[LDA] GeSb2Se2Te2 in R3m, sheet, 1 layer: cleavage energy Ecl = 0.33 J/m^2
[PBE+D3(BJ)] WTaS2Se2 in P3m1, neutral vacancy on the Ta sublattice (V(Ta)), 24 atoms per supercell, pure elements as reference: defect formation enthalpy ΔHf = 4.39 eV
[MACE-MPA-0+D3(BJ) (machine-learned potential)] In8Te2Se5S in Pm, freestanding sheet, 1 ML: E_f = -0.39 eV/atom
[AM05] LuNi2Ge2 (lutetium nickel germanide) in I4/mmm (remark: doubtful: it includes the strain energy of another functional's geometry): E_f = -0.69 eV/atom
[PBE] NbNiSi in P42/mmc: lowest zone-center optical phonon frequency (negative if imaginary) = 62.76 cm^-1
[PBE+D3(BJ)] GaInSSe in P63mc, freestanding sheet, 2-layer: mean NN distance = 2.513 Å, separation of the outermost nuclei along the surface normal = 13.16 Å, mean spacing of neighbouring layers = 8.113 Å
[mBJ] GaAl3N4 (gallium aluminum nitride) in Pm, Zn on the Al site (Zn(Al)) (site 2 of 6), site fraction 1/12: computed largest spacing between adjacent energy levels near the Fermi level = 4.209 eV, computed energy gap between occupied and unoccupied states = 0.000 eV; vs measured: Al0.75Ga0.25N (alloy, wurtzite, P63mc): band gap 5.25 eV (film, 300 K, deep-UV photoluminescence)
[PBEsol] Mg6S4TeSe in P3: a-axis length = 7.177 Å, lattice parameter c = 6.626 Å
[LDA] CdS (cadmium sulfide) in P63/mmc, (10-10) surface plane, 9.9 Å thick film: E_vac − E_VBM = 5.87 eV; vs measured: CdS (P63mc): ionisation energy 7.21 eV
[r2SCAN] Nb2AlN3 (niobium aluminum nitride) in C2/m: N(E) within ~0.4 eV of EF = 0.311 states/eV per atom
[PBEsol] Ge2Si3C3Sn2 in P3m1, N substituting for C (site 1 of 3), 1 in 9: substitution energy E_sub = -0.67 eV
[PET-MAD-S 1.6 (machine-learned potential)] SnHfGe2Si2N8 in Pm: Debye temperature from elastic constants = 373.2 K
[PBEsol] SnGeSe4 in P21/c: E_f = -0.15 eV/atom
[PBEsol] PtNiSi2 (platinum nickel silicide), (010) slab, around 12 Å in thickness, indices relative to the ordered structure's axes: WF = 4.79 eV
[PBEsol] Zn5Cd5S2Te8 in P1, neutral vacancy on the Zn sublattice (V(Zn)) (site 5 of 5), 40 atoms per supercell, pure elements as reference (remark: doubtful): defect formation enthalpy ΔHf = 1.95 eV
[PBEsol] BaCu2O2 (barium copper oxide) in I41/amd: computed band gap = 1.31 eV
[PBEsol] ZnMgGe2O6 in R3, Ga on the Ge site (Ga(Ge)) (site 1 of 2), site fraction 1/8: a-axis length = 4.984 Å, lattice parameter c = 13.79 Å, average nearest-neighbor distance at the 6-coordinate dopant site = 1.982 Å, change in average atomic volume = 0.264 %
[LDA] (001) rutile MoO2 surface, 4.0 Å thick film: WF = 3.68 eV; vs measured: MoO2 (monoclinic distorted rutile, P21/c): work function 5.15 eV (VLEED)
[LDA] (10-10) Hf3CN2 surface in P-3m1, 11.0 Å thick film: N(E) within ~0.2 eV of EF = 0.273 states/eV per atom
[PET-MAD-S 1.6 (machine-learned potential)] WSiC2 in P3m1, neutral Si-on-C antisite (Si(C)) (next to 3 Si and 1 W), 32 atoms per supercell, pure elements as reference: defect formation enthalpy ΔHf = 2.58 eV
[LDA] TiMoSi4 in F222, (110) surface, 4.0 Å film: mean NN distance = 2.516 Å, slab thickness between the outermost nuclei = 2.308 Å, shortest interatomic distance = 2.479 Å
[PBEsol] YScTa2O8 (yttrium scandium tantalum oxide) in P2: average distance from Ta to its 6 nearest neighbors = 2.005 Å
[r2SCAN] Cd2SeTe in P3m1: computed band gap = 0.60 eV
[PBEsol] MoN (molybdenum nitride) in P63/mmc, neutral vacancy on the Mo sublattice (V(Mo)) (site 2 of 2), 32-site supercell: average nearest-neighbor outward relaxation at the defect site = 0.004 Å, maximum displacement of a host atom from its unrelaxed position = 0.090 Å